OFR2 run on barium platinum silicide (BaPt4Si4) (space group I4/m, No. 87) finished: DOS within ~0.2 eV of EF = 0.264 states/eV per atom
r2SCAN run on Hf-Zr-Sn compound HfZrSn (space group P-62m, No. 189), (10-10)-oriented surface, 6.7-Å-thick slab finished: electron work function = 3.93 eV
AM05 run on barium scandium oxide (BaScO3) (space group Pm-3m, No. 221) finished: DOS within ~0.4 eV of EF = 1.009 states/eV per atom
BLYP run on Ca4GeS5, (100) film, about 9 Å thick, orientation given in the ordered crystal's axes, with zinc in place of the outermost calcium finished: valence band maximum below the vacuum level = 5.24 eV
v2-sregTM run on AuAg15In4 (space group P4/mmm) finished: DOS within ~0.4 eV of EF = 0.304 states/eV per atom
r2SCAN run on In2Ga2S3Se3 (space group C2, No. 5), neutral missing selenium atom (site 1 of 2), 30-atom simulation cell finished: mean outward relaxation of the nearest neighbours around the defect = 0.191 Å, largest displacement of a host atom = 0.324 Å
TPSSh run on Cs-K-Zn-Bi compound Cs2K2ZnBi2 (space group R-3m, No. 166) finished: calculated bandgap = 1.12 eV
PBEsol+SOC run on wolframite-type ScTaO4 (space group P2/c, No. 13), silver at the scandium position, 25% Ag doping finished: total spin magnetic moment of the cell = 1.984 Bohr magnetons, maximum spin magnetic moment on a single atom = 0.721 Bohr magnetons, largest magnitude of the atomic orbital moment μL = 0.115 Bohr magnetons
r²SCAN+D3(BJ)-ATM run on P4N6O (space group Pnnm, No. 58), (010)-oriented surface, 6.9-Å-thick slab finished: electron affinity χ = 4.15 eV
HSE06 run on ruthenium bismuth oxide (Ru2BiO6) (space group P-31m, No. 162), (11-20)-oriented surface, 5.2-Å-thick slab finished: DOS within ~0.2 eV of EF = 0.403 states/eV per atom
r2SCAN run on indium bismuth phosphide (In4BiP3) (space group Imma, No. 74) finished: mixing energy relative to InBi and InP in the P42/mnm structure = 59.15 meV per atom
r2SCAN run on monoclinic CoGe (space group C2/m) finished: unit-cell edge length a = 11.60 Å, cell parameter along the b axis = 3.711 Å, lattice constant c = 4.876 Å, ρ = 8.435 g/cm³, average nearest-neighbor distance = 2.371 Å, lattice angle β of the conventional cell = 99.27 °; vs experiment: a = 11.65, b = 3.807, c = 4.945 Å (on the paper's own axes), density = 8.24 g/cm³ (Ni3Sn4 type, pycnometric)
HSE06 run on PdTl2F6 (space group Fm-3m) finished: calculated bandgap = 3.70 eV
HSE06 run on strontium oxide (Sr5O4) (space group I4/m, No. 87), (100)-oriented surface, 8.2-Å-thick slab finished: electron affinity χ = 1.42 eV
r²SCAN+D3(BJ)-ATM run on LaPdSi (space group I41md), (110) surface, 12.0 Å film finished: electron work function = 3.55 eV
r²SCAN+rVV10 run on antiperovskite Ca3GeN, lead at the germanium position, 1 in every 8 substituted finished: ΔE_sub = -0.30 eV